Relaxed structures from a DFT study of W on Cd's site in CdTe (F-43m)

They can include metastable forms and reference structures, such as a clean host or a free molecule. Learned potentials proposed many of the starting structures, and made any amorphous part.

A periodic cell (Cd63Te64W, charge +1, atomic moments summing to 2.4 μB), relaxed in r2SCAN+rVV10:
128
Lattice="-13.0339 0 13.0339 0 13.0339 13.0339 -13.0339 13.0339 0" pbc="T T T"
Cd -9.794 9.806 0.027
Cd -3.244 0.03 3.249
Cd -13.006 9.803 3.247
Cd -6.522 3.263 3.262
Cd -9.774 6.514 3.258
Cd -3.256 6.501 3.255
Cd -6.506 9.751 3.263
Cd -13.048 16.293 3.279
Cd -9.685 12.971 3.354
Te -4.887 4.881 4.887
Te -8.146 8.134 4.888
Te -11.403 11.398 4.918
Te -14.653 14.655 4.904
Cd -9.771 3.264 6.508
Cd -3.263 3.263 6.524
Cd -6.518 6.508 6.516
Cd -3.27 9.749 6.497
Cd -16.287 9.778 6.519
Cd -9.767 9.75 6.532
Cd -19.55 13.031 6.517
Cd -13.028 13.033 6.55
Cd -6.516 13.02 6.519
Cd -9.776 16.303 6.538
Cd -13.032 19.555 6.524
Te -8.148 4.881 8.146
Te -4.889 8.133 8.144
Te -8.148 11.397 8.147
Te -17.923 14.658 8.146
Te -14.659 17.922 8.147
Te -11.409 8.131 8.155
Te -14.664 11.399 8.156
Te -11.4 14.669 8.157
Cd -3.343 12.972 9.688
Cd -9.786 0.03 9.784
Cd -6.512 3.263 9.771
Cd -16.293 6.521 9.776
Cd -9.778 6.501 9.778
Cd -3.261 6.512 9.773
Cd -6.532 9.75 9.766
Cd -19.552 9.779 9.783
Cd -13.03 9.771 9.78
Cd -0.033 9.795 9.778
Cd -16.29 13.037 9.78
Cd -9.777 13.026 9.778
Cd -13.037 16.294 9.782
Cd -6.53 16.303 9.782
Cd -9.782 19.562 9.785
Te -11.419 4.87 11.418
Te -14.663 8.141 11.406
Te -8.154 8.131 11.408
Te -17.914 11.4 11.406
Te -11.404 11.399 11.408
Te -4.916 11.397 11.399
Te -21.169 14.655 11.413
Te -14.662 14.662 11.407
Te -8.154 14.667 11.401
Te -17.922 17.922 11.408
Te -11.402 17.921 11.405
Te -14.658 21.177 11.407
W -13.018 0.141 13.05
Cd -9.763 3.256 13.019
Cd -13.031 6.534 13.037
Cd -16.289 9.772 13.038
Cd -9.777 9.771 13.031
Cd -3.25 9.796 13
Cd -19.524 13.033 13.04
Cd -13.034 13.031 13.034
Cd -6.543 13.031 13.029
Cd -16.289 16.293 13.031
Cd -9.779 16.292 13.037
Cd -3.253 16.272 13.045
Cd -13.034 19.537 13.034
Cd -19.545 19.555 13.036
Cd -6.521 19.553 13.032
Te -14.541 24.561 14.528
Te -14.648 4.869 14.65
Te -17.914 8.132 14.66
Te -11.398 8.143 14.668
Te -21.158 11.399 14.665
Te -14.66 11.398 14.663
Te -8.153 11.399 14.664
Te -24.416 14.544 14.69
Te -17.913 14.667 14.668
Te -11.406 14.661 14.661
Te -4.897 14.655 14.655
Te -21.187 17.916 14.665
Te -14.665 17.921 14.663
Te -8.146 17.922 14.659
Te -17.9 21.204 14.653
Te -11.411 21.18 14.659
Cd -9.77 6.525 16.297
Cd -13.036 9.771 16.29
Cd -6.514 9.78 16.287
Cd -16.29 13.026 16.29
Cd -9.778 13.036 16.289
Cd -19.534 16.304 16.29
Cd -13.03 16.293 16.285
Cd -16.285 19.561 16.285
Te -14.659 8.13 17.913
Te -17.924 11.397 17.916
Te -11.402 11.398 17.913
Te -21.156 14.693 17.947
Te -14.666 14.668 17.911
Te -8.144 14.657 17.922
Te -24.433 17.917 17.918
Te -17.917 17.942 17.919
Te -11.408 17.923 17.92
Te -21.176 21.188 17.923
Te -14.652 21.206 17.901
Te -17.898 24.445 17.901
Cd -13.04 13.03 19.521
Cd -16.288 16.302 19.534
Cd -13.035 19.554 19.545
Cd -9.779 9.778 19.55
Cd -19.549 19.56 19.553
Te -14.669 11.395 21.148
Te -17.943 14.692 21.158
Te -11.412 14.653 21.165
Te -21.181 17.943 21.188
Te -14.661 17.913 21.19
Te -24.447 21.203 21.199
Te -17.921 21.188 21.184
Te -21.2 24.445 21.201
Cd -13.019 16.28 22.801
Te -14.663 14.512 24.427
Te -17.905 17.909 24.445
Te -21.203 21.207 24.453
Te -24.578 24.563 24.554

A periodic cell (Cd26Te27W, charge +3, net moment 1 μB), relaxed in HSE06:
54
Lattice="9.7754 0 -9.7754 0 9.7754 -9.7754 9.7754 9.7754 0" pbc="T T T"
Te 11.268 11.227 -18.101
Te 18.003 18.046 -18.046
Te 14.669 14.668 -17.903
Te 14.664 11.433 -14.662
Te 17.883 14.675 -14.681
Te 14.666 17.924 -14.663
Te 11.399 8.148 -14.637
Te 8.175 11.38 -14.633
Te 11.45 14.685 -14.635
Cd 6.521 6.549 -13.017
Cd 9.787 9.766 -12.982
Cd 13.022 13.015 -12.997
Te 11.388 4.914 -11.39
Te 8.141 8.141 -11.405
Te 14.65 8.15 -11.399
Te 4.907 11.383 -11.385
Te 11.406 11.392 -11.4
Te 8.162 14.628 -11.394
Te 14.662 14.665 -11.417
Te 11.333 18.048 -11.277
Te 18.051 11.239 -11.239
Cd 9.776 6.577 -9.774
Cd 6.553 9.769 -9.768
Cd 12.997 9.765 -9.781
Cd 9.773 12.985 -9.776
W 9.771 19.512 -9.779
Cd 6.441 3.343 -9.666
Cd 3.307 6.462 -9.681
Te 8.162 4.912 -8.161
Te 4.899 8.151 -8.152
Te 8.142 11.391 -8.15
Te 14.64 11.381 -8.167
Te 11.383 14.627 -8.162
Te 11.407 8.141 -8.145
Cd 9.759 9.762 -6.564
Cd 6.466 0.106 -6.46
Cd 3.254 3.264 -6.512
Cd 0.104 6.458 -6.452
Cd 6.492 6.502 -6.503
Cd 13.035 6.556 -6.531
Cd 6.534 13.016 -6.547
Cd 9.643 3.41 -6.371
Cd 3.327 9.688 -6.438
Te 4.883 4.859 -4.89
Te 8.147 8.143 -4.912
Te 11.374 11.376 -4.92
Cd 0.132 3.389 -3.384
Cd 3.312 0.106 -3.317
Cd 6.516 3.265 -3.265
Cd 3.283 6.505 -3.272
Cd 9.679 6.469 -3.309
Cd 6.456 9.692 -3.328
Cd 3.344 3.355 -0.109
Cd 6.472 6.465 -0.09

A periodic cell (Cd26Te27W, charge +2, net moment 2 μB), relaxed in HSE06:
54
Lattice="9.7754 0 -9.7754 0 9.7754 -9.7754 9.7754 9.7754 0" pbc="T T T"
Te 11.27 11.281 -18.06
Te 18.01 18.018 -18.011
Te 14.665 14.657 -17.916
Te 14.664 11.418 -14.662
Te 11.412 14.656 -14.663
Te 17.917 14.657 -14.663
Te 14.663 17.917 -14.663
Te 11.401 8.155 -14.646
Te 8.158 11.391 -14.641
Cd 6.526 6.531 -13.023
Cd 9.778 9.776 -12.999
Cd 13.019 13.026 -13.014
Te 11.398 4.907 -11.397
Te 8.142 8.14 -11.406
Te 14.647 8.154 -11.4
Te 4.91 11.392 -11.391
Te 11.401 11.399 -11.4
Te 8.156 14.646 -11.395
Te 14.66 14.658 -11.406
Te 18.049 11.29 -11.273
Te 11.319 18.019 -11.313
Cd 9.775 6.556 -9.775
Cd 6.55 9.778 -9.771
Cd 13.002 9.776 -9.776
Cd 9.775 13.014 -9.773
W 9.77 19.501 -9.78
Cd 6.481 3.3 -9.7
Cd 3.293 6.495 -9.705
Te 8.152 4.906 -8.154
Te 14.64 11.39 -8.159
Te 11.393 14.645 -8.155
Te 11.405 8.139 -8.144
Te 4.903 8.155 -8.149
Te 8.149 11.399 -8.148
Cd 6.479 0.083 -6.478
Cd 3.262 3.271 -6.513
Cd 9.702 3.302 -6.48
Cd 0.066 6.494 -6.479
Cd 6.505 6.516 -6.503
Cd 13.026 6.533 -6.526
Cd 3.288 9.729 -6.485
Cd 9.773 9.775 -6.546
Cd 6.536 13.028 -6.531
Te 4.887 4.875 -4.889
Te 8.15 8.152 -4.901
Te 11.391 11.39 -4.91
Cd 3.3 0.084 -3.296
Cd 0.076 3.3 -3.292
Cd 6.515 3.273 -3.261
Cd 3.273 6.516 -3.269
Cd 9.716 6.493 -3.29
Cd 6.49 9.728 -3.284
Cd 3.295 3.302 -0.072
Cd 6.485 6.494 -0.063

A periodic cell (Cd26Te27W), relaxed in HSE06:
54
Lattice="9.7754 0 -9.7754 0 9.7754 -9.7754 9.7754 9.7754 0" pbc="T T T"
Cd 13.024 13.039 -19.531
Cd 16.322 16.326 -19.538
Te 11.318 11.318 -18
Te 18.034 18.018 -18.014
Te 14.675 14.671 -17.917
Cd 9.785 6.549 -16.295
Cd 6.545 9.777 -16.312
Cd 13.043 9.797 -16.283
Cd 16.315 13.058 -16.289
Cd 13.05 16.31 -16.275
Te 11.416 8.155 -14.652
Te 8.145 11.406 -14.656
Te 11.409 14.661 -14.661
Te 14.669 17.948 -14.653
Te 14.682 11.429 -14.648
Te 17.943 14.665 -14.65
Cd 9.79 3.25 -13.005
Cd 6.514 6.525 -13.036
Cd 13.048 6.528 -13.029
Cd 3.247 9.784 -12.999
Cd 9.775 9.789 -13.028
Cd 16.315 9.78 -13.014
Cd 13.036 13.054 -13.016
Cd 9.798 16.318 -13.01
Te 11.413 4.894 -11.396
Te 8.144 8.144 -11.406
Te 14.667 8.15 -11.396
Te 4.891 11.415 -11.393
Te 11.405 11.404 -11.4
Te 8.156 14.668 -11.398
Te 14.669 14.667 -11.386
Te 18.031 11.303 -11.298
Te 11.314 18.018 -11.296
Cd 6.541 3.247 -9.773
Cd 9.778 6.535 -9.773
Cd 3.251 6.551 -9.764
W 0.019 9.767 -9.76
Cd 6.523 9.789 -9.775
Cd 13.031 9.788 -9.766
Cd 9.781 13.046 -9.768
Te 8.147 4.894 -8.144
Te 11.41 8.14 -8.138
Te 4.898 8.155 -8.134
Te 8.152 11.403 -8.143
Te 14.665 11.402 -8.144
Te 11.406 14.665 -8.141
Cd 3.262 3.27 -6.513
Cd 9.77 3.261 -6.523
Cd 6.522 6.53 -6.503
Cd 9.784 9.787 -6.513
Te 4.89 4.886 -4.885
Te 8.157 8.146 -4.881
Te 11.411 11.401 -4.883
Cd 6.522 3.278 -3.248

A periodic cell (Cd26Te27W, net moment 4 μB), relaxed in HSE06:
54
Lattice="9.7754 0 -9.7754 0 9.7754 -9.7754 9.7754 9.7754 0" pbc="T T T"
Te 18.032 17.932 -18.001
Te 11.381 11.384 -17.931
Te 14.676 14.675 -17.911
Cd 6.567 9.771 -16.328
Cd 13.04 9.805 -16.282
Cd 16.305 13.048 -16.283
Cd 13.049 16.314 -16.278
Te 11.415 8.154 -14.657
Te 8.152 11.402 -14.671
Te 14.678 11.412 -14.65
Te 11.416 14.67 -14.656
Te 17.93 14.673 -14.654
Te 14.669 17.959 -14.655
Cd 9.785 3.278 -13.019
Cd 6.516 6.534 -13.032
Cd 13.045 6.535 -13.024
Cd 3.225 9.774 -12.981
Cd 9.78 9.789 -13.031
Cd 16.312 9.793 -13.018
Cd 13.043 13.046 -13.023
Cd 9.78 16.299 -13.025
Te 11.412 4.894 -11.395
Te 8.146 8.151 -11.402
Te 14.677 8.151 -11.395
Te 4.875 11.405 -11.39
Te 11.407 11.405 -11.399
Te 17.963 11.38 -11.374
Te 8.145 14.652 -11.407
Te 14.667 14.673 -11.394
Te 11.315 17.932 -11.305
W 9.787 0.04 -9.765
Cd 6.534 3.272 -9.775
Cd 13.032 3.282 -9.753
Cd 3.262 6.531 -9.753
Cd 9.779 6.535 -9.77
Cd 6.52 9.79 -9.768
Cd 13.04 9.786 -9.77
Cd 9.782 13.047 -9.768
Cd 6.535 16.307 -9.774
Te 8.149 4.892 -8.143
Te 11.411 8.148 -8.138
Te 4.888 8.155 -8.136
Te 8.153 11.405 -8.141
Te 14.684 11.397 -8.147
Te 11.419 14.649 -8.131
Cd 3.272 3.256 -6.505
Cd 9.781 3.283 -6.512
Cd 0.024 6.527 -6.504
Cd 6.523 6.536 -6.508
Cd 9.781 9.786 -6.507
Te 4.892 4.888 -4.883
Te 8.155 8.147 -4.876
Te 11.407 11.398 -4.868
Cd 6.515 3.261 -3.254

A periodic cell (Cd26Te27W, charge -1, net moment 1 μB), relaxed in HSE06 with forces of up to 0.15 eV/Å left:
54
Lattice="9.7754 0 -9.7754 0 9.7754 -9.7754 9.7754 9.7754 0" pbc="T T T"
Cd 13.021 13.019 -19.506
Cd 16.35 16.355 -19.512
Te 18.082 18.067 -18.084
Te 11.367 11.311 -17.946
Te 14.676 14.685 -17.927
Cd 16.363 19.496 -16.358
Cd 13.051 9.791 -16.268
Cd 9.794 13.018 -16.299
Cd 16.307 13.072 -16.284
Cd 13.058 16.315 -16.271
Cd 19.518 16.368 -16.34
Te 11.404 8.146 -14.655
Te 8.135 11.399 -14.67
Te 14.671 11.435 -14.657
Te 11.402 14.676 -14.661
Te 17.946 14.688 -14.66
Te 14.668 17.97 -14.656
Cd 13.027 6.523 -13.017
Cd 9.777 9.8 -13.036
Cd 6.521 13.041 -13.022
Cd 19.518 13.003 -13.007
Cd 13.041 13.07 -13.022
Cd 9.825 16.346 -12.985
Cd 16.28 16.31 -13.042
Cd 12.974 19.501 -12.956
Te 11.399 4.866 -11.396
Te 14.663 8.141 -11.397
Te 8.147 8.151 -11.4
Te 17.973 11.276 -11.359
Te 4.877 11.404 -11.401
Te 11.407 11.415 -11.397
Te 8.148 14.67 -11.408
Te 14.659 14.689 -11.379
Te 11.24 18.066 -11.249
W 9.788 0.112 -9.764
Cd 9.779 6.521 -9.769
Cd 6.514 9.799 -9.767
Cd 13.048 9.797 -9.767
Cd 16.318 12.999 -9.822
Cd 9.784 13.073 -9.764
Cd 12.98 16.371 -9.805
Te 8.145 4.865 -8.156
Te 4.89 8.149 -8.142
Te 11.408 8.148 -8.14
Te 8.156 11.413 -8.139
Te 14.68 11.404 -8.137
Te 11.416 14.677 -8.132
Cd 3.265 3.266 -6.513
Cd 6.53 6.526 -6.524
Cd 9.784 9.795 -6.495
Te 4.892 4.892 -4.882
Te 8.155 8.135 -4.886
Te 11.419 11.403 -4.87
Cd 6.509 9.776 -3.27

A periodic cell (Cd26Te27W, charge -1, net moment 5 μB), relaxed in HSE06 with forces of up to 0.12 eV/Å left:
54
Lattice="9.7754 0 -9.7754 0 9.7754 -9.7754 9.7754 9.7754 0" pbc="T T T"
Cd 13.021 13.027 -19.498
Cd 16.33 16.34 -19.519
Te 17.969 17.974 -17.963
Te 11.39 11.381 -17.929
Te 14.675 14.681 -17.925
Cd 9.752 6.571 -16.316
Cd 13.029 9.822 -16.292
Cd 9.814 13.025 -16.302
Cd 16.297 13.068 -16.279
Cd 13.047 16.307 -16.28
Cd 16.326 19.535 -16.318
Te 11.413 8.148 -14.665
Te 8.145 11.409 -14.668
Te 14.671 11.42 -14.656
Te 11.401 14.677 -14.657
Te 17.939 14.683 -14.66
Te 14.667 17.944 -14.657
Cd 6.517 6.532 -13.032
Cd 13.023 6.524 -13.015
Cd 3.235 9.762 -12.995
Cd 9.783 9.794 -13.04
Cd 16.306 9.807 -13.022
Cd 6.523 13.042 -13.021
Cd 19.516 13.02 -13.011
Cd 13.045 13.066 -13.031
Cd 9.813 16.336 -13.001
Te 11.406 4.865 -11.399
Te 14.674 8.143 -11.405
Te 8.152 8.154 -11.395
Te 4.879 11.411 -11.396
Te 11.409 11.415 -11.4
Te 17.939 11.373 -11.389
Te 8.15 14.682 -11.403
Te 14.661 14.684 -11.387
Te 11.363 17.972 -11.358
W 9.784 0.066 -9.769
Cd 9.779 6.51 -9.769
Cd 3.231 6.571 -9.795
Cd 6.509 9.794 -9.763
Cd 13.051 9.79 -9.773
Cd 16.312 13.019 -9.817
Cd 9.782 13.071 -9.767
Te 8.145 4.865 -8.146
Te 4.881 8.149 -8.134
Te 11.405 8.149 -8.144
Te 8.152 11.414 -8.138
Te 14.676 11.409 -8.143
Te 11.411 14.685 -8.137
Cd 3.262 3.268 -6.515
Cd 6.533 6.525 -6.527
Cd 9.779 9.789 -6.495
Te 4.891 4.892 -4.882
Te 8.147 8.14 -4.876
Te 11.411 11.409 -4.873

A periodic cell (Cd26Te27W, charge +4), relaxed in HSE06 with forces of up to 0.19 eV/Å left:
54
Lattice="9.7754 0 -9.7754 0 9.7754 -9.7754 9.7754 9.7754 0" pbc="T T T"
Te 11.202 11.205 -18.13
Te 18.063 18.066 -18.064
Te 14.686 14.682 -17.88
Te 14.668 11.469 -14.657
Te 17.888 14.676 -14.677
Te 14.665 17.898 -14.663
Te 11.394 8.157 -14.635
Te 8.175 11.37 -14.631
Te 11.447 14.684 -14.638
Cd 6.538 6.55 -13.011
Cd 9.784 9.766 -12.972
Cd 12.998 13.016 -12.989
Te 11.381 4.91 -11.381
Te 8.144 8.14 -11.405
Te 14.635 8.153 -11.397
Te 4.916 11.37 -11.372
Te 11.399 11.391 -11.401
Te 8.163 14.622 -11.388
Te 14.648 14.675 -11.437
Te 11.268 18.066 -11.259
Te 18.108 11.221 -11.213
Cd 9.775 6.586 -9.775
Cd 6.579 9.766 -9.764
Cd 12.972 9.761 -9.787
Cd 9.772 12.976 -9.777
W 9.768 19.508 -9.784
Cd 6.374 3.399 -9.624
Cd 3.344 6.434 -9.643
Te 8.167 4.91 -8.171
Te 4.914 8.157 -8.156
Te 14.629 11.365 -8.179
Te 11.381 14.622 -8.17
Te 11.403 8.139 -8.146
Te 8.149 11.392 -8.149
Cd 9.762 9.761 -6.576
Cd 6.561 13.018 -6.552
Cd 3.263 3.261 -6.514
Cd 6.498 6.5 -6.498
Cd 13.015 6.556 -6.536
Cd 6.414 0.14 -6.413
Cd 0.131 6.434 -6.43
Cd 3.398 9.644 -6.376
Cd 9.615 3.428 -6.349
Te 4.883 4.858 -4.891
Te 8.153 8.151 -4.915
Te 11.372 11.366 -4.922
Cd 3.366 0.142 -3.365
Cd 0.154 3.403 -3.402
Cd 6.397 9.649 -3.379
Cd 6.507 3.264 -3.265
Cd 9.651 6.442 -3.334
Cd 3.277 6.5 -3.276
Cd 3.418 3.421 -0.153
Cd 6.44 6.44 -0.127

A periodic cell (Cd26Te27W, charge -2), relaxed in HSE06 with forces of up to 0.12 eV/Å left:
54
Lattice="9.7754 0 -9.7754 0 9.7754 -9.7754 9.7754 9.7754 0" pbc="T T T"
Cd 13.022 12.981 -19.492
Cd 16.347 16.348 -19.502
Te 18.123 18.081 -18.152
Te 11.389 11.288 -17.905
Te 14.654 14.676 -17.931
Cd 19.483 16.363 -16.368
Cd 16.391 19.442 -16.393
Cd 9.813 12.997 -16.268
Cd 16.286 13.076 -16.281
Cd 13.06 16.312 -16.268
Te 11.386 8.108 -14.65
Te 8.123 11.374 -14.671
Te 14.649 11.438 -14.666
Te 11.401 14.684 -14.657
Te 17.939 14.678 -14.653
Te 14.665 17.976 -14.656
Cd 16.253 9.771 -13.062
Cd 13 6.489 -12.998
Cd 9.775 9.784 -13.037
Cd 6.501 13.002 -13.015
Cd 19.476 12.957 -13.01
Cd 13.039 13.075 -13.024
Cd 9.811 16.344 -12.971
Cd 16.269 16.304 -13.049
Cd 12.916 19.416 -12.926
Te 11.378 4.816 -11.389
Te 8.146 8.133 -11.389
Te 14.647 8.119 -11.4
Te 17.966 11.218 -11.352
Te 4.849 11.361 -11.408
Te 11.401 11.407 -11.398
Te 8.123 14.647 -11.413
Te 14.664 14.683 -11.372
Te 11.149 18.079 -11.186
Cd 9.771 6.483 -9.763
Cd 6.495 9.783 -9.76
Cd 13.045 9.783 -9.77
Cd 16.31 12.96 -9.839
Cd 9.769 13.068 -9.765
Cd 12.939 16.361 -9.834
W 9.799 0.172 -9.729
Te 8.145 4.821 -8.152
Te 4.877 8.11 -8.15
Te 11.393 8.134 -8.145
Te 8.138 11.402 -8.137
Te 14.675 11.382 -8.129
Te 11.41 14.656 -8.124
Cd 6.529 6.493 -6.533
Cd 3.289 9.739 -6.467
Cd 9.768 9.781 -6.49
Cd 13.027 13.013 -6.505
Te 4.88 4.869 -4.876
Te 8.136 8.118 -4.89
Te 11.412 11.374 -4.859

A periodic cell (Cd26Te27W, net moment 2 μB), relaxed in HSE06:
54
Lattice="9.7754 0 -9.7754 0 9.7754 -9.7754 9.7754 9.7754 0" pbc="T T T"
Cd 13.03 13.009 -19.527
Te 18.075 18.026 -18.052
Te 11.392 11.31 -17.895
Te 14.672 14.677 -17.938
Cd 9.785 6.552 -16.304
Cd 16.3 13.056 -16.304
Cd 13.052 16.311 -16.287
Cd 16.349 19.515 -16.343
Te 8.138 11.39 -14.662
Te 14.666 11.431 -14.661
Te 11.409 14.675 -14.656
Te 17.925 14.676 -14.666
Te 14.664 17.953 -14.661
Te 11.407 8.13 -14.635
Cd 13.029 6.496 -13.011
Cd 9.776 9.789 -13.024
Cd 13.034 13.054 -13.014
Cd 16.277 16.305 -13.034
Cd 12.976 19.518 -12.983
Te 11.394 4.854 -11.383
Te 8.143 8.14 -11.404
Te 14.656 8.13 -11.4
Te 17.947 11.279 -11.418
Te 4.872 11.389 -11.406
Te 11.406 11.403 -11.398
Te 8.144 14.652 -11.411
Te 14.657 14.674 -11.38
Te 11.242 18.026 -11.282
W 9.786 0.144 -9.765
Cd 9.775 6.525 -9.774
Cd 6.514 9.785 -9.776
Cd 13.039 9.784 -9.771
Cd 9.776 13.047 -9.772
Cd 16.308 12.992 -9.803
Cd 6.565 16.334 -9.767
Cd 12.981 16.339 -9.787
Te 8.151 4.852 -8.172
Te 4.889 8.132 -8.155
Te 8.144 11.403 -8.151
Te 11.405 8.14 -8.147
Te 14.674 11.39 -8.144
Te 11.403 14.657 -8.14
Cd 3.265 3.261 -6.519
Cd 9.76 3.27 -6.492
Cd 6.519 6.494 -6.542
Cd 3.302 9.74 -6.467
Cd 9.775 9.785 -6.522
Te 4.886 4.879 -4.888
Te 8.141 8.123 -4.919
Te 11.408 11.393 -4.891
Cd 6.509 3.257 -3.256
Cd 6.48 9.738 -3.305
Cd 9.784 13.033 -3.27
Cd 9.768 6.542 -3.247

A periodic cell (Cd26Te27W, net moment 4 μB), relaxed in HSE06:
54
Lattice="9.7754 0 -9.7754 0 9.7754 -9.7754 9.7754 9.7754 0" pbc="T T T"
Cd 13.031 13.038 -19.52
Te 18.049 17.945 -18.016
Te 11.388 11.375 -17.909
Te 14.677 14.682 -17.924
Cd 13.044 9.772 -16.269
Cd 16.295 13.049 -16.295
Cd 9.784 13.057 -16.273
Cd 16.349 19.535 -16.338
Te 8.151 11.391 -14.669
Te 14.665 11.416 -14.661
Te 11.414 14.68 -14.651
Te 17.916 14.681 -14.672
Te 14.663 17.959 -14.662
Te 11.414 8.134 -14.645
Cd 9.769 3.278 -13.048
Cd 6.506 6.534 -13.035
Cd 13.033 6.501 -13.012
Cd 9.781 9.782 -13.027
Cd 13.037 13.047 -13.025
Cd 12.978 19.537 -12.986
Te 11.4 4.863 -11.393
Te 8.144 8.142 -11.402
Te 14.669 8.135 -11.405
Te 4.863 11.388 -11.393
Te 11.408 11.402 -11.401
Te 17.941 11.371 -11.418
Te 8.136 14.64 -11.416
Te 14.651 14.68 -11.397
Te 11.276 17.947 -11.309
W 9.778 0.092 -9.772
Cd 3.227 6.54 -9.767
Cd 9.776 6.521 -9.774
Cd 6.513 9.779 -9.771
Cd 13.039 9.777 -9.777
Cd 9.775 13.043 -9.774
Cd 16.3 13.03 -9.803
Cd 6.549 16.314 -9.781
Te 8.149 4.862 -8.158
Te 14.685 11.385 -8.157
Te 4.879 8.137 -8.146
Te 11.405 8.14 -8.148
Te 8.142 11.401 -8.149
Te 11.412 14.64 -8.136
Cd 3.274 3.242 -6.515
Cd 0.023 6.529 -6.515
Cd 6.516 6.499 -6.539
Cd 13.047 6.536 -6.511
Cd 9.77 9.779 -6.52
Te 4.886 4.873 -4.888
Te 8.136 8.128 -4.906
Te 11.397 11.39 -4.884
Cd 6.501 3.241 -3.259
Cd 9.755 6.526 -3.256
Cd 6.511 9.766 -3.278

A periodic cell (Cd26Te27W, charge -1, net moment 3 μB), relaxed in HSE06:
54
Lattice="9.7754 0 -9.7754 0 9.7754 -9.7754 9.7754 9.7754 0" pbc="T T T"
Cd 13.021 13.049 -19.515
Te 18.14 17.932 -18.088
Te 11.33 11.399 -17.952
Te 14.666 14.684 -17.902
Cd 16.443 19.432 -16.41
Cd 12.992 9.831 -16.316
Cd 16.284 13.045 -16.273
Cd 13.083 16.358 -16.253
Te 11.413 8.142 -14.665
Te 8.154 11.394 -14.698
Te 14.671 11.387 -14.653
Te 11.445 14.689 -14.651
Te 17.898 14.701 -14.658
Te 14.671 18.037 -14.656
Cd 9.784 9.8 -13.05
Cd 9.784 3.321 -13.043
Cd 6.486 6.591 -13.047
Cd 13.066 6.562 -13.014
Cd 16.35 9.816 -12.993
Cd 6.491 12.976 -13.047
Cd 13.064 13.042 -13.026
Cd 9.783 16.273 -12.997
Cd 12.896 19.433 -12.905
Te 11.42 4.92 -11.394
Te 14.719 8.145 -11.378
Te 8.146 8.175 -11.397
Te 4.831 11.386 -11.399
Te 11.428 11.393 -11.401
Te 18 11.411 -11.377
Te 8.131 14.593 -11.422
Te 14.67 14.694 -11.401
Te 11.198 17.937 -11.225
W 9.77 0.08 -9.778
Cd 6.547 3.282 -9.793
Cd 9.784 6.554 -9.765
Cd 6.484 9.8 -9.767
Cd 13.082 9.795 -9.762
Cd 9.786 13.029 -9.765
Cd 12.977 16.296 -9.783
Cd 6.59 16.282 -9.743
Te 4.85 8.149 -8.151
Te 8.148 4.918 -8.138
Te 11.421 8.17 -8.133
Te 8.138 11.396 -8.131
Te 14.734 11.39 -8.142
Te 11.433 14.598 -8.114
Cd 3.304 3.205 -6.489
Cd 9.792 3.31 -6.495
Cd 6.504 6.56 -6.515
Cd 9.781 9.796 -6.483
Cd 9.791 16.284 -6.532
Te 4.895 4.887 -4.879
Te 8.157 8.134 -4.867
Te 11.409 11.398 -4.843

A periodic cell (Cd26Te27W, charge -1, net moment 5 μB), relaxed in HSE06:
54
Lattice="9.7754 0 -9.7754 0 9.7754 -9.7754 9.7754 9.7754 0" pbc="T T T"
Cd 13.007 13.04 -19.503
Te 11.348 11.381 -17.966
Te 17.993 17.935 -17.966
Te 14.664 14.671 -17.912
Cd 13 9.844 -16.316
Cd 9.816 13.047 -16.306
Cd 16.287 13.057 -16.269
Cd 13.057 16.318 -16.272
Cd 16.36 19.516 -16.329
Te 11.416 8.147 -14.671
Te 8.159 11.405 -14.675
Te 14.67 11.402 -14.655
Te 11.419 14.673 -14.658
Te 17.922 14.68 -14.652
Te 14.67 17.957 -14.655
Cd 9.757 3.279 -13.007
Cd 6.512 6.549 -13.032
Cd 13.054 6.553 -13.019
Cd 9.791 9.79 -13.043
Cd 16.341 9.837 -12.994
Cd 6.509 13.008 -13.031
Cd 13.059 13.056 -13.034
Cd 9.795 16.301 -13
Cd 12.983 19.517 -12.98
Te 11.417 4.905 -11.399
Te 14.706 8.147 -11.392
Te 8.149 8.164 -11.396
Te 4.859 11.401 -11.394
Te 11.426 11.4 -11.401
Te 17.983 11.394 -11.357
Te 8.145 14.633 -11.406
Te 14.674 14.678 -11.396
Te 11.346 17.937 -11.346
W 9.771 0.014 -9.776
Cd 6.558 3.271 -9.802
Cd 9.785 6.539 -9.765
Cd 6.495 9.79 -9.762
Cd 13.073 9.787 -9.768
Cd 9.785 13.034 -9.765
Cd 13.002 16.309 -9.786
Cd 6.564 16.302 -9.743
Te 8.15 4.905 -8.135
Te 4.861 8.149 -8.139
Te 11.418 8.162 -8.135
Te 8.14 11.4 -8.131
Te 14.707 11.402 -8.143
Te 11.421 14.635 -8.129
Cd 3.286 3.233 -6.502
Cd 0.001 6.531 -6.532
Cd 6.515 6.552 -6.512
Cd 9.778 9.788 -6.489
Te 4.895 4.886 -4.879
Te 8.152 8.144 -4.862
Te 11.407 11.406 -4.862
